Calculated properties

We ran B3LYP on barium chromate(V) (Ba₃Cr₂O₈) (R3̄m) and found that its formation energy is -2.67 eV/atom. When lead chlorapatite (Pb₅(PO₄)₃Cl) is calculated with r2SCAN+D3, the electronic permittivity is 4.13. Experimentally, SbF3 (Ama2) has a formation enthalpy of -915.5 kJ/mol (orthorhombic, 298 K). We ran vdW-DF2 on antimony(III) fluoride (SbF₃) (Ama2) and found that its formation energy is -2.52 eV/atom. We ran r²SCAN on HgCdSBr (Cmmm) and found that its cohesive energy is 1.80 eV per atom. In the lab, Y2S3 (P21/m) shows a band gap of 2.58 eV (monoclinic). We ran an optimally tuned hybrid with spin-orbit coupling on delta-yttrium sesquisulfide (P2₁/m) (on the r2SCAN structure) and found that its theoretical band gap is 2.88 eV. Experiment gives BaGa4Se7 (Pc) a band gap of 2.64 eV. When BaGa4Se7 (Pc) is calculated with LAK, the theoretical band gap is 2.28 eV. When Cd4As2Br3 (Pa-3) is measured, a = 12.625 Å (150 K, diffraction). When Cd₄As₂Br₃ (Pa3̄) is calculated with r²SCAN, the lattice constant a is 12.742 Å. In the lab, NiO (Fm-3m) shows a Debye temperature of 595 K (single crystal, calorimetric, low-temperature specific heat). When bunsenite (nickel monoxide) is calculated with r2SCAN0, the Debye temperature is 664 K. When Ni3P (I-4) is calculated with rVV10, the spin moment of Ni is 0.00 μB. In experiments on ZnWO4 (P2/c), the bulk modulus is 145 GPa (wolframite, powder, high-pressure x-ray diffraction). We ran RPA on wolframite-type zinc tungsten oxide (on the r2SCAN structure) and found that its bulk modulus is 144 GPa. When Bi2WO6 (Pca21) is measured, the formation enthalpy is -1441 kJ/mol (oxide-melt solution calorimetry). When Bi2WO6 (Pca21) is calculated with r2SCAN+rVV10, corrected for spin-orbit coupling, the formation energy is -1.79 eV/atom. We ran PBE+D3 on potassium tetrathioantimonate (K₃SbS₄) (Cmc2₁) and found that its formation energy is -0.96 eV/atom. As measured, KIO3 (monoclinic) has a refractive index of 1.828 (single crystal, at 589 nm, middle principal value). When rhombohedral potassium iodate is calculated with HSE (remark: of the electrons alone, at long wavelengths), the refractive index is 1.74 and the birefringence is 0.122. When PbS (Fm-3m) is measured, the zone-centre LO phonon is 212 cm⁻¹ (cubic). We ran HSE on galena (PbS) (Fm-3m) and found that its highest phonon at Γ with LO-TO splitting is 227 cm⁻¹ and its LO phonon at Γ is 227 cm⁻¹. When Pd₂ZrIn (Fm3̄m) is calculated with rVV10, the volume is 18.6 Å³/atom. When sodium tetrahydroborate (NaBH₄) (P4₂/nmc) is calculated with r²SCAN, the volume is 8.8 Å³/atom.